Q: What does r2SCAN give for PtAu8 [I4/mmm]?
A: The density of states within about 0.2 eV of the Fermi level is 0.278 states/eV per atom, the shear modulus (Hill average) is 23.35 GPa, the Young's modulus (Hill average) is 66.92 GPa, the elastic constant C11 is 195.6 GPa, the elastic constant C12 is 143.6 GPa and the elastic constant C13 is 157.6 GPa.

Q: What does HSE06 give for orthorhombic cesium potassium rubidium oxide (Cs3KRb2O6) [Imm2]?
A: The theoretical band gap is 3.32 eV.

Task: estimate the optB88-vdW result for tetragonal zinc gallium aluminum sulfide (ZnGaAlS4) [I-4].
Answer: hole mass (harmonic mean over directions) 0.540 m_e

Q: What does r2SCAN give for La2Pt2CuAuZn4 [P-4m2]?
A: The density of states within about 0.2 eV of the Fermi level is 0.532 states/eV per atom.

Task: estimate the PBEsol+SOC result for Sb [Im-3m] (at 1 GPa).
Answer: volume 25.6 Å³/atom
Experimentally, Sb (R-3m) at ambient pressure has a volume of 29.96 Å³/atom (4 K, diffraction).

Q: What does r2SCAN give for monoclinic Pt-Ni-Al compound Pt2Ni3Al5 [P2/m] (uniaxially strained by -2.4% along [001])?
A: The volume is 12.8 Å³/atom.

Q: What does MACE-MPA-0 (machine-learned potential) give for trigonal Co-Ag-Sn compound Co9AgSn2 [P-3m1]?
A: The lowest optical phonon at the zone centre (negative if imaginary) is 46.92 cm⁻¹.

Task: estimate the MACE-MPA-0 (machine-learned potential) result for trigonal Ni-Rh-Al compound Ni2RhAl3 [P3m1].
Answer: energy of formation -0.32 eV/atom

Q: What does r2SCAN give for rhombohedral Ba2BiSbO6 [R-3] ((0001)-plane biaxial strain: -1%)?
A: The median energy of the optical transitions is 7.727 eV, the energy relative to the unstrained cell is 2.417 meV/atom and the mean in-plane stress, positive in tension is -2.263 GPa.

Q: What does RPA@r2SCAN give for trigonal Zr3S2Te4 [P3m1]?
A: The energy of formation is -1.26 eV/atom.

Q: What does evGW0@r2SCAN give for tetragonal carbon disulfide (CS2) [P42/mnm]?
A: The theoretical band gap is 6.42 eV.

Q: What does HSE06 give for monoclinic Au-In-Sn compound Au8InSn2 [C2/m] ((001)-plane biaxial strain: -1.5%)?
A: The density of states within about 0.4 eV of the Fermi level is 0.278 states/eV per atom.

Task: estimate the HSE06 result for tetragonal Lu-Hg-Sn compound LuHgSn2 [P4/nmm].
Answer: theoretical band gap 0.00 eV

Q: What does PBEsol+SOC give for tetragonal uranium rhodium silicide (URh2Si2) [I4/mmm] ((110)-plane biaxial strain: +2.4%)?
A: The theoretical band gap is 0.00 eV.

Task: estimate the r2SCAN result for NaSc2AsO6 [R3].
Answer: theoretical band gap 4.15 eV

Q: What does r2SCAN+rVV10 give for Mn3Sn [Pm-3m] (remark: not the ground state)?
A: The energy of formation is -0.02 eV/atom.

Task: estimate the r2SCAN result for rhombohedral bismuth indium iron oxide (BiIn2FeO6) [R3] (remark: not the ground state).
Answer: energy of formation -1.56 eV/atom

Task: estimate the PET-OMat-S (machine-learned potential) result for tetragonal Zr-Ni compound ZrNi8 [I4/mmm].
Answer: lowest optical phonon at the zone centre (negative if imaginary) 139.8 cm⁻¹

Task: estimate the SevenNet-0 (machine-learned potential) result for hexagonal lanthanum copper tin sulfide (La3CuSnS7) [P63].
Answer: volume 23.7 Å³/atom

Task: estimate the HSE06 result for Ga2TeSe2 [P1] (+2.4% biaxial strain in the (001) plane, other dimensions held).
Answer: theoretical band gap 1.95 eV

Task: estimate the r2SCAN+D3(BJ) result for monoclinic C4H6N6O3 [C2/c].
Answer: lattice constant a 12.75 Å, lattice constant b 8.870 Å, density 1.736 g/cm³, mean distance to the nearest neighbour 1.148 Å and β of the conventional cell 114.0 °
Experiment gives it a = 12.844, b = 8.919, c = 6.988 Å (100 K, X-ray diffraction, on the paper's own axes).

Task: estimate the HSE06+D3 result for triclinic C4H10N4S2 [P-1] (P = 4 GPa).
Answer: lattice constant a 5.452 Å, lattice constant b 6.861 Å, lattice constant c 9.716 Å, density 1.772 g/cm³, mean distance to the nearest neighbour 1.134 Å and mean distance from the S site to its first shell of neighbours 1.682 Å

Q: What does MACE-MPA-0 (machine-learned potential) give for monoclinic Bi2Te3O10 [C2/c] (remark: doubtful: it relaxed to a cell whose proportions differ from the given one's by over 8%)?
A: The volume is 17.6 Å³/atom.

Task: estimate the optB88-vdW result for wurtzite cadmium selenide (uniaxially strained by -1.2% along [1-100]).
Answer: mean electron mass 0.05 m_e
In experiments on unstrained CdSe (P63mc), the electron mass is 0.13 m_e (at Γ).

Task: estimate the optB88-vdW result for trigonal Sn3S3Se2Te [P3m1].
Answer: density of states within about 0.2 eV of the Fermi level 0.168 states/eV per atom

Task: estimate the r2SCAN result for monoclinic CaCu2SiSe3Te [Cm] (Cm-ordered, unlike-pair fraction 44%).
Answer: hole mass (harmonic mean over directions) 0.544 m_e

Q: What does evGW0@PBEsol give for rhombohedral LiNCO [R-3]?
A: The theoretical smallest direct gap is 8.621 eV.

Q: What does PBEsol+DMFT give for MnGe4S5 [I4] (on the lattice of MnGe4Se5)?
A: The theoretical band gap is 1.25 eV.

Task: estimate the Stillinger-Weber (force field) result for tetragonal ordered Cd0.25Zn0.75Se [I-42m].
Answer: volume 23.9 Å³/atom

Q: What does HSE06+BSE give for cubic silver tetracyanoborate (AgBC4N4) [P-43m] ((001)-plane biaxial strain: +0.8%)?
A: The binding energy of the lowest direct exciton is 1.873 eV, the energy of the lowest bright exciton is 4.371 eV, the onset of strong absorption (10 per μm) is 4.227 eV, the reflectance at 589 nm is 6.095 % and the refractive index at 589 nm is 1.656.

Task: estimate the r2SCAN result for rhombohedral Zr-Os-Co compound Zr2OsCo [R-3m] (remark: not the ground state).
Answer: volume 17.2 Å³/atom

Q: What does r2SCAN+rVV10 give for V3Ta2Al [P4/mmm]?
A: The density of states within about 0.2 eV of the Fermi level is 0.960 states/eV per atom.